Sr2SiS4 (Pnma)
functional: hybrid DFT (HSE06)
computed band gap: 4.01 eV
experiment: Sr2SiS4 (monoclinic P21/m): band gap = 4.35 eV (powder, diffuse reflectance)

Cs2LiCmAt6 (Fm-3m)
functional: hybrid DFT (HSE06)
computed band gap: 3.50 eV